First-principles data

Calculations on Li2MgMn3O8 (space group R-3m) with CHGNet 0.3.0 (machine-learned potential) yield an average volume per atom of 10.3 Å³/atom. Calculations on CdZnO2 (space group P-4m2) (-1% isotropic strain within the (100) plane) with PBEsol+SOC yield an average volume per atom of 13.6 Å³/atom. With DFT (PBE), we obtain for RuCoSi4 (space group P4/mmm) (at 12 GPa) an average volume per atom of 13.1 Å³/atom. With PET-OMAD-S (machine-learned potential), we obtain for In2AlN2Sb (space group P3m1) an average volume per atom of 18.2 Å³/atom. Calculations on Nb6CP5 (space group P2/m) (at 3 GPa) with CHGNet 0.3.0 (machine-learned potential) yield an average volume per atom of 15.4 Å³/atom. Calculations on MgGeO2 (space group P4/nmm) with rev-vdW-DF2 yield an average volume per atom of 15.4 Å³/atom. Calculations on Ru2B3 (space group P63/mmc) with PET-MAD-S 1.6 (machine-learned potential) yield an average volume per atom of 9.4 Å³/atom. In experiments on Ru2B3 (P63/mmc), the volume is 9.36 Å³/atom (diffraction). With DFT (PBE), we obtain for Y3Si2F (space group P-4m2) an average volume per atom of 23.6 Å³/atom. With r2SCAN meta-GGA, we obtain for Ti3Sn (space group Cmcm) an average volume per atom of 17.8 Å³/atom. With DFT-LDA, we obtain for Cs2CdSe2O6 (space group R-3m) an average volume per atom of 17.5 Å³/atom. In experiments on it, the volume is 18.52 Å³/atom (298 K, diffraction). Calculations on η-Cu2In (space group P63/mmc) with optB86b-vdW yield an average volume per atom of 15.1 Å³/atom. With DFT (PBEsol), we obtain for Cs2Pb2Br3I3 (space group Pmmm) (at 2 GPa) an average volume per atom of 41.0 Å³/atom. With SevenNet-0 (machine-learned potential), we obtain for GaAlSb2 (space group P3m1) an average volume per atom of 30.2 Å³/atom. Calculations on Cs2Au2Br5Cl (space group Fmm2) (+3% isotropic strain within the (001) plane) with DFT (PBE) yield an average volume per atom of 38.2 Å³/atom. Calculations on Mn2HgSn (space group Pmmm) with PET-OMat-S (machine-learned potential) (remark: not the ground state) yield an average volume per atom of 18.0 Å³/atom. With optB88-vdW, we obtain for ScZn2S3F (space group P-6m2) an average volume per atom of 16.0 Å³/atom. With DFT (PBE), we obtain for lithium bismuthate (space group R-3c) an average volume per atom of 12.4 Å³/atom. Calculations on Cs2AuTlI6 (space group P4/mmm) with DFT (PBE) yield an average volume per atom of 45.5 Å³/atom. Calculations on GaAl3As3Bi (space group R3m) with DFT (PBEsol) yield an average volume per atom of 24.9 Å³/atom. Calculations on K5AgSe3 (space group P-62m) (+1.5% isotropic strain within the (0001) plane) with PBE+D3(BJ) yield an average volume per atom of 36.1 Å³/atom. With MACE-MPA-0 (machine-learned potential), we obtain for LiAlNb2O6 (space group Pmm2) (at 8 GPa) an average volume per atom of 11.3 Å³/atom. With r2SCAN meta-GGA, we obtain for InGa2P2As (space group P3m1) (at 6 GPa) an average volume per atom of 21.3 Å³/atom. With PET-OMAD-S (machine-learned potential), we obtain for Ag2SnPbI6 (space group P4/m) an average volume per atom of 40.1 Å³/atom. Calculations on Sc2InAlO6 (space group R3) (R3 site ordering, fraction of unlike pairs = 46%) with MACE-MPA-0+D3(BJ) (machine-learned potential) yield an average volume per atom of 11.1 Å³/atom.